First-principles data

Formula, Symmetry, Case, Functional, Remark, Result, lab value
AgTlTe, Pnma, "+1.6% biaxial strain in the (001) plane, other dimensions held", PBE0, -, calculated band-gap energy 1.75 eV, -
MoIr5, Cmmm, at 12 GPa, GAM, -, volume per atom 14.0 Å³ per atom, -
MgAgAl4, C2/m, +0.8% equibiaxial strain in (001), mBEEF, -, volume per atom 16.9 Å³ per atom, -
BaAlAu2Ga, I-4m2, -, DFT-PBEsol, -, bulk elastic modulus 71 GPa, -
MgRuCuSn, F-43m, -, HSE03, -, calculated band-gap energy 0.00 eV, -
TaW2N3, Cm, -, DFT-PBEsol, -, polycrystalline P-wave velocity 6.444 km/s; S-wave velocity of the polycrystalline material 3.579 km/s; θ_D from elastic constants 546.6 K, -
CoPd3Si8, Pm-3m, -, DFT-PBEsol, -, calculated band-gap energy 0.00 eV, -
MgYAu2, Fm-3m, -, DFT (r2SCAN), -, formation energy per atom -0.82 eV/atom, -
alpha-Sn, Fd-3m, -, DFT-PBEsol, -, volume per atom 34.9 Å³ per atom, volume = 34.19 Å³/atom (diffraction)
CuGeAsSe, R3m, -, PET-MAD-S 1.6 (machine-learned potential), without LO-TO splitting, top zone-centre optical mode 284 cm^-1, -
BaO4I2, Ccce, -, DFT-PBEsol, -, volume per atom 20.2 Å³ per atom, -
TiTaRu2, Cmcm, -, PET-OMat-S (machine-learned potential), without LO-TO splitting, top zone-centre optical mode 249 cm^-1, -
WVTe4, P-6m2, -, PBEsol+SOC, -, magnetization M 0.15 Bohr magnetons per atom, -
Ta4Ni5Ir3, C2/m, -, LDA (VWN), -, density of electronic states g(E) within roughly 0.4 eV on either side of the Fermi level 0.839 states/eV per atom, -
LiHfNO, P-6m2, -, DFT (r2SCAN), -, orientationally averaged effective hole mass (harmonic average) 1.212 m_e, -
SnCuGe, F-43m, -, hybrid DFT (HSE06), doubtful, density of electronic states g(E) within roughly 0.2 eV on either side of the Fermi level 0.463 states/eV per atom; Fermi velocity averaged over the Fermi surface 10.94 10⁵ m/s, -
zinc-blende GaN, -, +1.5% axial strain in the [111] direction, DFT (r2SCAN), -, strain-induced change in total energy 2.938 meV atom⁻¹; uniaxial normal stress (compression negative) 5.613 GPa, -
BaCaBiAsO6, R3, -, MACE-MPA-0+D3(BJ) (machine-learned potential), -, G_VRH 54.28 GPa; VRH-averaged elastic modulus E 142.1 GPa; C11 216.2 GPa; C12 100.5 GPa; C13 73.96 GPa; C33 193.7 GPa, -
K2LaRuO6, Fm-3m, -, DFT (LDA), -, density of electronic states g(E) within roughly 0.2 eV on either side of the Fermi level 0.420 states/eV per atom, -
BaSrAl4O8, P-31m, -, DFT-PBEsol, -, orientationally averaged effective hole mass (harmonic average) 2.165 m_e; G_VRH 50.00 GPa; VRH-averaged elastic modulus E 129.0 GPa; C11 189.9 GPa; C12 92.10 GPa, -
In4BAs5, I-4, -, MACE-MPA-0 (machine-learned potential), -, C44 30.65 GPa; Poisson's ratio (Voigt–Reuss–Hill average) 0.320; Vickers hardness H_V from an empirical formula 3.620 GPa; polycrystalline P-wave velocity 4.106 km/s; S-wave velocity of the polycrystalline material 2.111 km/s; θ_D from elastic constants 237.3 K, -
Y3NbO7, Cmcm, -, B3LYP, -, calculated min. direct gap 4.834 eV, -
B3P2Sb, P3m1, -, DFT (LDA), -, calculated band-gap energy 0.30 eV, -
ZB InP, -, -, hybrid DFT (HSE06), -, cell length a 5.902 angstrom; ρ_calc 4.711 g/cm^3; mean nearest-neighbour distance 2.555 angstrom; minimum first-shell coordination distance d_min of In 2.555 angstrom; longest In bond length in the first coordination shell 2.555 angstrom, "a = 5.869 Å (zincblende, table headed low temperature), density = 4.79 g/cm³ (cubic)"
ilmenite-type NiTiO3, -, -, DFT (r2SCAN), not the ground state, maximum local spin moment 1.656 Bohr magnetons, ordered moment = 2.25 μB (for Ni)
Bi4As2Se3, P-3m1, -, SevenNet-l3i5+D3(BJ) (machine-learned potential), -, lowest q = 0 optical phonon frequency ν_opt (minus sign if imaginary) 29.31 cm^-1, -
YPdP, P6_3/mmc, -, OFR2, -, volume per atom 18.5 Å³ per atom, -
Al2TeSe4, I4/m, at 0.5 GPa, DFT (LDA), -, volume per atom 23.7 Å³ per atom, -
Cr3Rh, Pm-3m, -, DFT (r2SCAN), -, volume per atom 12.1 Å³ per atom, -
In6NP4As, P3m1, P = 0.5 GPa, r2SCAN50, -, calculated min. direct gap 1.972 eV, -
PtN2, Pa-3, +2.4% biaxial strain in the (001) plane, DFT (r2SCAN), doubtful, ⟨ε_∞⟩ 21.41; directionally averaged long-wavelength refractive index 4.628, -
orthorhombic SiS2, Ibam, -1.5% axial strain in the [100] direction, optPBE-vdW, -, lowest q = 0 optical phonon frequency ν_opt (minus sign if imaginary) 81.53 cm^-1, -